Calculated properties

Compound & Space group & experiment & Method & Result \\
\hline
SrI2·H2O & Pnma & - & r2SCAN & bulk modulus divided by modulus of rigidity 1.66; longitudinal elastic wave velocity (v$_{l}$) 2.50 km s⁻¹; transverse sound velocity 1.45 km s⁻¹; mean sound speed 1.61 km s⁻¹; Debye temperature 166 K; glass limit of κ$_{lat}$ 0.36 W/mK \\
Zn$_{3}$Ni$_{5}$Fe$_{16}$O$_{32}$ & P1 & - & r²SCAN+U & mean atomic volume 11 A^3/atom \\
rutile MnF2 & P42/mnm & Néel temperature = 67.46 K (rutile, inelastic neutron scattering), Curie-Weiss temperature = -97 K (fitted from 200 to 300 K, from the magnetic susceptibility) & r²SCAN+U & AFM ordering temperature (T$_{N}$) 59 K; mean-field estimate of the ordering temperature 77 K; T$_{CW}$ -65 K; energy width of the spin-wave spectrum 9.0 meV; maximum spin-wave velocity 2.6 km s⁻¹; minimum spin-wave velocity 2.0 km s⁻¹ \\
YW2Si2 & I4/mmm & - & r2SCAN & shortest Si–Si distance 2.39 Å; shortest W–Si distance 2.54 Å; shortest Y–Si distance 3.04 Å \\